Task: estimate the TM result for ZrMo3CN3 in Amm2.
Answer: atomic volume 11 Å³/atom

Q: What does DFT (PBEsol) give for Cu4CaP2 in R-3m (-0.5% biaxial strain in the (0001) plane)?
A: The atomic volume is 14 Å³/atom.

Q: What does DFT (PBEsol) give for Y3Ru2Cu in P4/mmm?
A: The atomic volume is 19 Å³/atom.

Q: What does CHGNet 0.3.0 (machine-learned potential) give for SrLu2S2H4 in I4/mmm?
A: The atomic volume is 15 Å³/atom.

Q: What does WC give for SnY6SiC2 in Fm-3m?
A: The atomic volume is 22 Å³/atom.

Q: What does HSE06 hybrid DFT give for NiAs-type BaO in P6_3/mmc?
A: The atomic volume is 20 Å³/atom.

Task: estimate the r2SCAN meta-GGA result for GeC in R-3m (-0.5% biaxial strain in the (0001) plane).
Answer: atomic volume 12 Å³/atom

Q: What does TPSS give for W3Nb2Ta in P4/mmm?
A: The atomic volume is 17 Å³/atom.

Task: estimate the r2SCAN meta-GGA result for TaYSbO in P4/nmm.
Answer: atomic volume 20 Å³/atom

Q: What does HSE06 hybrid DFT give for PtAg2F6 in R-3 (remark: doubtful: it relaxed to a cell whose proportions differ from the given one's by over 8%)?
A: The atomic volume is 16 Å³/atom.

Task: estimate the r2SCAN+SOC result for α-Ti3C2Si.
Answer: atomic volume 12 Å³/atom
Experiment gives it a volume of 11.96 Å³/atom (diffraction).

Q: What does DFT (PBEsol) give for LiLaOSe in P4/nmm?
A: The atomic volume is 18 Å³/atom.

Q: What does DFT (PBEsol) give for Pt6Te3Se in R3?
A: The atomic volume is 20 Å³/atom.

Q: What does DFT-LDA give for chalcopyrite CuBS2?
A: The atomic volume is 13 Å³/atom.

Q: What does HSE06 hybrid DFT give for AgEuSeF in P4/nmm?
A: The atomic volume is 20 Å³/atom.
Experimentally, AgEuSeF (P4/nmm) has a volume of 19.89 Å³/atom (293 K, diffraction).

Task: estimate the DFT (PBEsol) result for Ag2ZnPbTe4 in I-42m (at 2 GPa).
Answer: atomic volume 31 Å³/atom

Q: What does r2SCAN meta-GGA give for anatase HfO2 in I4_1/amd (at 6 GPa)?
A: The atomic volume is 13 Å³/atom.
Experiment gives HfO2 (P21/c) at ambient pressure a volume of 11.53 Å³/atom (diffraction).

Q: What does B3PW91 give for InK2CsCl6 in R3?
A: The atomic volume is 36 Å³/atom.

Task: estimate the PET-OMAD-S (machine-learned potential) result for Li2ClBr in R-3m.
Answer: atomic volume 18 Å³/atom

Q: What does AM05 give for WPt3 in Pm-3m?
A: The atomic volume is 15 Å³/atom.

Task: estimate the HSEsol+SOC result for BaSr3Ni4Si4 in I4mm (at 1 GPa).
Answer: atomic volume 23 Å³/atom

Task: estimate the r2SCAN meta-GGA result for Ba2PI in P-3m1.
Answer: atomic volume 40 Å³/atom

Q: What does r2SCAN meta-GGA give for MgCa4Te2S3 in Imm2?
A: The atomic volume is 26 Å³/atom.

Q: What does MEAM (force field) give for VNi5 in C2/m (+1.5% uniaxial strain along [001])?
A: The atomic volume is 12 Å³/atom.